First-principles data

Compound  Space group  System  Functional  Remark  Result  experiment
orthorhombic InGa₂Sb₃  Imm2  (001) plane strained biaxially by -1%  DFT (PBEsol)  -  energy difference ΔE with respect to the unstrained lattice 1.535 meV/atom; half-trace of the in-plane stress tensor (compression negative) -0.770 GPa  -
trigonal WMoSe₂Te₂  P3m1  -  GW (G₀W₀@PBE)  doubtful  calculated band gap 0.92 eV  -
LiPt4PBi2  P4/mmm  -  DFT (PBE)  -  calculated band gap 0.00 eV  -
tetragonal NiPd₂Zn  P4/mmm  -  revPBE  -  density of states within about 0.2 eV of the Fermi energy 0.830 states/eV per atom; mean carrier speed at the Fermi energy 2.652 10⁵ m/s; spin polarization near the Fermi level -60.82 %  -
cubic LiAgSe  F4̄3m  lattice fixed to that of LiAgS  MACE-MPA-0 (machine-learned potential)  -  longitudinal wave speed cL in a polycrystal 4.028 km s⁻¹; vt (polycrystal) 1.489 km s⁻¹; Debye temperature from elastic constants 190.8 K  -
trechmannite (AgAsS₂)  -  -  HSE06@PBE  -  calculated Eg (direct) 2.270 eV  AgAsS2 (phase not stated): smallest direct gap = 2.14 eV (293 K, photoconductivity spectral maximum)
rhombohedral B₄Si  R3̄m  -  MACE-MPA-0 (machine-learned potential)  -  volume 9.2 Å³/atom  -
rhombohedral Li₂TaNbS₆  R3  (0001) plane strained biaxially by +2%, remaining dimensions unchanged  DFT (PBE)  -  energy difference ΔE with respect to the unstrained lattice 5.358 meV/atom; half-trace of the in-plane stress tensor (compression negative) 2.099 GPa  -
cubic boron phosphide  F4̄3m  lattice fixed to that of BAs  DFT (PBE)  -  calculated Eg (direct) 3.214 eV  BP (F-43m): smallest direct gap = 4.25 eV (film, photo- and electroreflectance)
monoclinic YGaN₂  Cm  -  DFT (PBEsol)  -  average nearest-neighbor distance at the 4-coordinate Y site 2.231 angstrom  -
HfTaSi  Pnma  -  DFT (PBEsol)  -  volume 17.2 Å³/atom  -
monoclinic SnSiO₄  Pc  (001) plane strained biaxially by +1%  TPSS  doubtful  hole effective mass (harmonic mean over directions) 4.246 m_e  -